triclinic Al2Si4O10(O2) (space group P-1) by r2SCAN+rVV10 → lattice thermal conductivity in r2SCAN with dispersion forces at 300 K in the best direction 30.8 W/(m K)
trigonal MoSiP3 (space group P-3m1), temperature: 300 by r2SCAN+rVV10 → lattice thermal conductivity in r2SCAN with dispersion forces at 300 K in the best direction 75.7 W/(m K), mean lattice thermal conductivity with one isotope of each element at 300 K by the Boltzmann equation in r2SCAN 55.73 W/(m K), share of the heat-carrying phonons' scattering that is by four-phonon collisions at 300 K by the Boltzmann equation in r2SCAN 4.0 %, free path beyond which half of the heat is carried at 300 K by the Boltzmann equation in r2SCAN 140.3 nm, lattice thermal conductivity along a at 300 K by the Boltzmann equation in r2SCAN 75.73 W/(m K), lattice thermal conductivity along b at 300 K by the Boltzmann equation in r2SCAN 75.73 W/(m K)
rhombohedral Mg3H4O (space group R-3m), temperature: 300 by r2SCAN+rVV10 → lattice thermal conductivity in r2SCAN with dispersion forces at 300 K in the best direction 31.7 W/(m K), mean lattice thermal conductivity with one isotope of each element at 300 K by the Boltzmann equation in r2SCAN 22.85 W/(m K), share of the heat-carrying phonons' scattering that is by four-phonon collisions at 300 K by the Boltzmann equation in r2SCAN 6.0 %, free path beyond which half of the heat is carried at 300 K by the Boltzmann equation in r2SCAN 32.3 nm, lattice thermal conductivity along a at 300 K by the Boltzmann equation in r2SCAN 31.72 W/(m K), lattice thermal conductivity along b at 300 K by the Boltzmann equation in r2SCAN 31.72 W/(m K)
monoclinic Ge3As2P (space group C2/m) by r2SCAN+rVV10 → lattice thermal conductivity in r2SCAN with dispersion forces at 300 K in the best direction 33.8 W/(m K)
tetragonal BeCl2 (space group P-4m2), temperature: 300 by r2SCAN+rVV10 → lattice thermal conductivity in r2SCAN with dispersion forces at 300 K in the best direction 28.1 W/(m K), mean lattice thermal conductivity with one isotope of each element at 300 K by the Boltzmann equation in r2SCAN 20.33 W/(m K), share of the heat-carrying phonons' scattering that is by four-phonon collisions at 300 K by the Boltzmann equation in r2SCAN 9.0 %, free path beyond which half of the heat is carried at 300 K by the Boltzmann equation in r2SCAN 26.4 nm, lattice thermal conductivity along a at 300 K by the Boltzmann equation in r2SCAN 28.07 W/(m K), lattice thermal conductivity along b at 300 K by the Boltzmann equation in r2SCAN 28.07 W/(m K)
MgSn3Se4S2Cl2 (space group P-3m1), temperature: 300 by r2SCAN+rVV10 → lattice thermal conductivity in r2SCAN with dispersion forces at 300 K in the best direction 9.7 W/(m K), mean lattice thermal conductivity with one isotope of each element at 300 K by the Boltzmann equation in r2SCAN 6.80 W/(m K), share of the heat-carrying phonons' scattering that is by four-phonon collisions at 300 K by the Boltzmann equation in r2SCAN 5.0 %, free path beyond which half of the heat is carried at 300 K by the Boltzmann equation in r2SCAN 32.5 nm, lattice thermal conductivity along a at 300 K by the Boltzmann equation in r2SCAN 9.66 W/(m K), lattice thermal conductivity along b at 300 K by the Boltzmann equation in r2SCAN 9.66 W/(m K)
monoclinic Nb2SiTe4 (space group P2_1/c), temperature: 300 by r2SCAN+rVV10 → lattice thermal conductivity in r2SCAN with dispersion forces at 300 K in the best direction 18.5 W/(m K), mean lattice thermal conductivity with one isotope of each element at 300 K by the Boltzmann equation in r2SCAN 12.80 W/(m K), share of the heat-carrying phonons' scattering that is by four-phonon collisions at 300 K by the Boltzmann equation in r2SCAN 3.0 %, free path beyond which half of the heat is carried at 300 K by the Boltzmann equation in r2SCAN 116.5 nm, lattice thermal conductivity along a at 300 K by the Boltzmann equation in r2SCAN 18.51 W/(m K), lattice thermal conductivity along b at 300 K by the Boltzmann equation in r2SCAN 17.38 W/(m K)
tetragonal BiOCl, temperature: 300 by r2SCAN+rVV10 → lattice thermal conductivity in r2SCAN with dispersion forces at 300 K in the best direction 5.3 W/(m K), mean lattice thermal conductivity with one isotope of each element at 300 K by the Boltzmann equation in r2SCAN 4.03 W/(m K), share of the heat-carrying phonons' scattering that is by four-phonon collisions at 300 K by the Boltzmann equation in r2SCAN 9.0 %, free path beyond which half of the heat is carried at 300 K by the Boltzmann equation in r2SCAN 13.1 nm, lattice thermal conductivity along a at 300 K by the Boltzmann equation in r2SCAN 5.29 W/(m K), lattice thermal conductivity along b at 300 K by the Boltzmann equation in r2SCAN 5.29 W/(m K) [experiment: thermal conductivity = 1.2 W/(m K) (polycrystal, in the basal plane, 295 K)]
trigonal Mo2SiSe4S2 (space group P-3m1), temperature: 300 by r2SCAN+rVV10 → lattice thermal conductivity in r2SCAN with dispersion forces at 300 K in the best direction 44.6 W/(m K), mean lattice thermal conductivity with one isotope of each element at 300 K by the Boltzmann equation in r2SCAN 32.54 W/(m K), share of the heat-carrying phonons' scattering that is by four-phonon collisions at 300 K by the Boltzmann equation in r2SCAN 1.8 %, free path beyond which half of the heat is carried at 300 K by the Boltzmann equation in r2SCAN 121.7 nm, lattice thermal conductivity along a at 300 K by the Boltzmann equation in r2SCAN 44.63 W/(m K), lattice thermal conductivity along b at 300 K by the Boltzmann equation in r2SCAN 44.63 W/(m K)
GaSi2Se (space group P-3m1), temperature: 300 by r2SCAN+rVV10 → lattice thermal conductivity in r2SCAN with dispersion forces at 300 K in the best direction 36.2 W/(m K), mean lattice thermal conductivity with one isotope of each element at 300 K by the Boltzmann equation in r2SCAN 26.79 W/(m K), share of the heat-carrying phonons' scattering that is by four-phonon collisions at 300 K by the Boltzmann equation in r2SCAN 7.9 %, free path beyond which half of the heat is carried at 300 K by the Boltzmann equation in r2SCAN 147.7 nm, lattice thermal conductivity along a at 300 K by the Boltzmann equation in r2SCAN 36.23 W/(m K), lattice thermal conductivity along b at 300 K by the Boltzmann equation in r2SCAN 36.23 W/(m K)
MgSi2P2Cl2 (space group R3m) by r2SCAN+rVV10 → lattice thermal conductivity in r2SCAN with dispersion forces at 300 K in the best direction 45.9 W/(m K)
InZrS3 (space group P-3m1), temperature: 300 by r2SCAN+rVV10 → lattice thermal conductivity in r2SCAN with dispersion forces at 300 K in the best direction 10.9 W/(m K), mean lattice thermal conductivity with one isotope of each element at 300 K by the Boltzmann equation in r2SCAN 7.66 W/(m K), share of the heat-carrying phonons' scattering that is by four-phonon collisions at 300 K by the Boltzmann equation in r2SCAN 8.8 %, free path beyond which half of the heat is carried at 300 K by the Boltzmann equation in r2SCAN 44.4 nm, lattice thermal conductivity along a at 300 K by the Boltzmann equation in r2SCAN 10.93 W/(m K), lattice thermal conductivity along b at 300 K by the Boltzmann equation in r2SCAN 10.93 W/(m K)